Zr2PTe2 (R-3m): theory against experiment

Debye temperature: experiment: 250 K (single crystal, calorimetric, T^3 term of heat capacity) | calculated: r2SCAN+rVV10 248 K